DFT results

ordered H$_{3}$O$_{5}$K$_{0.75}$Li$_{0.25}$S in Pc, No. 7
functional: r²SCAN+rVV10
energy relative to competing phases: 35 meV/atom

Ba$_{2}$PdTe$_{2}$ in Ibam, No. 72
functional: GGA-PBE
ρ: 5.88 g cm⁻³
E$_{coh}$ per atom: 3.82 eV atom⁻¹

AgBiSeBr$_{2}$ in Cmcm, No. 63
functional: HSE06+D3
calculated minimum direct band gap: 1.40 eV
calculated E$_{g}$^SOC: 1.02 eV
ρ: 7.05 g cm⁻³
energy relative to competing phases: 0 meV/atom

Cs2NaP in R3m
functional: r²SCAN+rVV10
ρ: 3.45 g cm⁻³
energy relative to competing phases: 17 meV/atom
E$_{coh}$ per atom: 1.93 eV atom⁻¹

RbCo$_{2}$TeO$_{6}$ in Ama2, No. 40
functional: HSE
calculated VBM–CBM gap: 3.71 eV

FeO$_{2}$H (ferric oxyhydroxide) in P6$_{3}$/mmc, No. 194
functional: r²SCAN+rVV10
calculated minimum direct band gap: 1.35 eV

Sr$_{2}$NiPoO$_{6}$ in Fm$\bar{3}$m, No. 225
functional: HSE
atomic volume: 13.2 Å³/atom

Heusler Co2ZrSn in Fm-3m
functional: GGA-PBE
largest local moment: 1.10 Bohr magnetons
magnetisation μ$_{0M}$: 0.37 T
absolute spin polarisation at the Fermi level: 100 %
energy by which FM order is favored over the best competing order: 81 meV per magnetic atom
expt.: saturation moment per atom 0.45 μB (polycrystal, SQUID magnetometry)

ReSiB in I4mm
functional: r²SCAN
atomic volume: 10.9 Å³/atom

MnS (manganese(II) sulfide) in Pm$\bar{3}$m, No. 221
functional: r²SCAN
total magnetic moment per atom: 0.00 Bohr magnetons per atom

KB$_{4}$F$_{13}$ in P1, No. 1
functional: r²SCAN
heat of formation: -3.08 eV atom⁻¹

FeSO4 in I-4, element: Fe
functional: r²SCAN+U+V (U and V by linear response)
highest r2SCAN+U+V on-site magnetic moment: 3.42 Bohr magnetons

Ta$_{4}$BeB$_{7}$ in C2, No. 5
functional: r²SCAN
total magnetic moment per atom: 0.00 Bohr magnetons per atom

CaBrCl (calcium bromide chloride) in P2$_{1}$/c, No. 14
functional: GGA-PBE
ρ: 2.39 g cm⁻³
energy relative to competing phases: 4 meV/atom
E$_{coh}$ per atom: 3.83 eV atom⁻¹

ZrMn$_{4}$P$_{2}$ in P4$_{2}$/mnm, No. 136
functional: r²SCAN
largest local moment: 2.45 Bohr magnetons
magnetisation μ$_{0M}$: 0.00 T
absolute spin polarisation at the Fermi level: 0.0 %
energy by which FM order is favored over the best competing order: -112 meV per magnetic atom

Sr$_{2}$InMoO$_{6}$ in P2$_{1}$/c, No. 14
functional: r²SCAN+U
atomic volume: 13.3 Å³/atom